Task: estimate the HSE12+SOC result for ordered W₀.₂₅Mo₀.₇₅N (Cmm2).
Answer: cell volume per atom 9.9 Å^3/atom

Task: estimate the HSE06 result for ordered ReSTe₀.₇₅Se₀.₂₅ (R3m) (+0.5% biaxial strain parallel to (0001)).
Answer: cell volume per atom 20.7 Å^3/atom

Q: What does PBEsol give for Ti₂CN (Pmma)?
A: The cell volume per atom is 9.6 Å^3/atom.

Task: estimate the Stillinger-Weber (force field) result for ordered Zn₀.₆Cd₀.₄S₀.₄Te₀.₆ (Cm).
Answer: cell volume per atom 26.7 Å^3/atom

Task: estimate the r2SCAN result for NbW₂Mo₉ (Immm) (+1.5% biaxial strain parallel to (010)).
Answer: cell volume per atom 16.1 Å^3/atom

Task: estimate the PBEsol result for ZrRhBi (F-43m).
Answer: cell volume per atom 21.4 Å^3/atom

Task: estimate the r2SCAN result for Y₆N₃S₂O (C2/m).
Answer: cell volume per atom 16.6 Å^3/atom

Task: estimate the MACE-MPA-0 (machine-learned potential) result for MgCdZnO3 (P3m1).
Answer: cell volume per atom 13.8 Å^3/atom

Q: What does r2SCAN give for Ba4N2HBr (R-3m) (-0.75% biaxial strain in the (0001) plane)?
A: The cell volume per atom is 26.4 Å^3/atom.

Task: estimate the HISS result for TaV₂Mn (Immm).
Answer: cell volume per atom 13.6 Å^3/atom

Task: estimate the r2SCAN result for Zn5STe4 (Imm2).
Answer: cell volume per atom 26.6 Å^3/atom

Task: estimate the HSE06 result for NbAsS (Immm) (uniaxially strained by -3% along [001]).
Answer: cell volume per atom 17.4 Å^3/atom

Task: estimate the rVV10 result for W2Se3Te (Imm2).
Answer: cell volume per atom 22.8 Å^3/atom

Task: estimate the LDA result for CaMgAsCl (R3̄m) (remark: doubtful: it relaxed to a cell whose proportions differ from the given one's by over 8%).
Answer: cell volume per atom 22.6 Å^3/atom

Q: What does r2SCAN+SOC give for In₂GaBP₄ (Pmm2)?
A: The cell volume per atom is 20.4 Å^3/atom.

Task: estimate the LDA result for Cs₂K₂ZnP₂ (R3̄m).
Answer: cell volume per atom 34.8 Å^3/atom

Task: estimate the TM result for Ga₆P₃As₂Sb (P4̄m2).
Answer: cell volume per atom 22.1 Å^3/atom

Q: What does r2SCAN give for Rb2PdF3Cl (Amm2)?
A: The cell volume per atom is 22.4 Å^3/atom.

Q: What does rigid-ion Morse (force field) give for MgCaO2 (R-3m) (-0.8% biaxial strain in the (0001) plane)?
A: The cell volume per atom is 11.4 Å^3/atom.

Q: What does LDA give for Ca₂Zn₃La (P4/mmm)?
A: The cell volume per atom is 23.4 Å^3/atom.

Task: estimate the PBEsol result for LaAg2Al3 (P6/mmm).
Answer: cell volume per atom 19.4 Å^3/atom

In experiments on BaZrO3 (Pm-3m), the volume is 14.73 Å³/atom (diffraction).
Task: estimate the r2SCAN0 result for cubic BaZrO₃.
Answer: cell volume per atom 14.7 Å^3/atom

Task: estimate the GFN1-xTB (tight binding) result for ordered Si₀.₅Ge₀.₅ (R3̄m) (-1.5% biaxial strain parallel to (0001)).
Answer: cell volume per atom 22.6 Å^3/atom

Q: What does r2SCAN+rVV10 give for ScInSb₂S₆ (R3m) (+3% biaxial strain parallel to (0001))?
A: The cell volume per atom is 24.0 Å^3/atom.

Task: estimate the r2SCANh result for AcSBr (P4/nmm) (uniaxially strained by +1.2% along [001]).
Answer: cell volume per atom 32.2 Å^3/atom

Task: estimate the vdW-DF-cx result for GaBNP (P3m1).
Answer: cell volume per atom 12.0 Å^3/atom

Task: estimate the OFR2 result for ordered BeCdSe₀.₅S₁.₅ (Pm).
Answer: cell volume per atom 19.7 Å^3/atom

Task: estimate the SevenNet-0 (machine-learned potential) result for Sb₃AlN₃P (P3m1) (remark: doubtful: it relaxed to a cell whose proportions differ from the given one's by over 8%).
Answer: cell volume per atom 18.7 Å^3/atom

Task: estimate the mBEEF result for Y2Ir2In (Immm).
Answer: cell volume per atom 21.3 Å^3/atom

Q: What does optB88-vdW give for AuCd₂GaTe₄ (I4̄2m)?
A: The cell volume per atom is 33.4 Å^3/atom.

Task: estimate the PET-MAD-S 1.6 (machine-learned potential) result for BaPdInGa (R3m).
Answer: cell volume per atom 26.9 Å^3/atom

Task: estimate the LC-ωPBE result for ordered Mg₀.₅Zn₀.₅SnAs₂ (I4̄) (+1% biaxial strain parallel to (100)).
Answer: cell volume per atom 25.4 Å^3/atom